Calculated properties

Q: What does PBEsol give for tetragonal V2GaS4 (I4_1/amd) (-1% axial strain in the [110] direction)?
A: The mean atomic volume is 17 Å³ per atom.

Task: estimate the r2SCAN+rVV10 result for CrGaSe3 (P21/m) (no spin).
Answer: mean atomic volume 21 Å³ per atom
In experiments on CrGaSe3 (Pnma), the volume is 23.41 Å³/atom (diffraction).

Task: estimate the PBEsol result for Al2Ga3As5 (Imm2).
Answer: heat of formation -0.4 eV atom⁻¹

Task: estimate the r²SCAN result for PtCu5 (Cmmm) (at 5 GPa).
Answer: θ_D from elastic constants 346.5 K

Q: What does PBEsol give for rhombohedral Ga4N3P (R3m) (at 8 GPa)?
A: The DOS near E_F (about ±0.2 eV) is 0.084 states/eV per atom.

Q: What does HSE06 give for SrMg2Sb2O8 (R-3) (+1.5% biaxial strain in the (0001) plane)?
A: The calculated band gap is 3.6 eV.

Q: What does r²SCAN give for monoclinic HfTaV2C4 (C2/m)?
A: The mean atomic volume is 10 Å³ per atom.

Task: estimate the PET-OMat-S (machine-learned potential) result for Cu2CdSnSe4 (Amm2).
Answer: ΔE vs. I-42m order 39.87 meV per atom

Q: What does vdW-DF-C09 give for monoclinic Ag8In2Sb (C2/m) (remark: doubtful: it includes the strain energy of another functional's geometry)?
A: The heat of formation is 0.1 eV atom⁻¹.

Task: estimate the PBEsol result for MnAlSi (P4/nmm).
Answer: mean atomic volume 14 Å³ per atom

Q: What does r²SCAN give for TiAl2 (Cmmm) (at 1.5 GPa)?
A: The calculated band gap is 0.0 eV.

Q: What does r2SCAN+D3(BJ) give for rhombohedral CO2 (R-3c) (at 2 GPa)?
A: The lowest Γ-point phonon frequency excluding acoustic modes (imaginary reported as negative) is 45.18 cm⁻¹.